Calculated properties

When ordered Sn0.25Ge0.75O2 (Immm) (-1.2% axial strain in the [010] direction) is calculated with GGA-PBEsol, the unit cell dimension a is 5.978 angstrom, the b-axis lattice constant is 6.268 angstrom, the lattice constant c is 6.433 angstrom, the ρ_calc is 6.401 g/cm3, the mean NN distance is 1.904 angstrom and the shortest O–neighbor distance in the first coordination shell is 1.874 angstrom.
We ran HSE06@PBE on ordered W0.5Mo0.5S2 (P-6m2) and found that its computed band-gap energy is 1.29 eV. In experiments on W0.5Mo0.5S2 (alloy, P63/mmc), the band gap is 1.4 eV (photoluminescence at ambient conditions).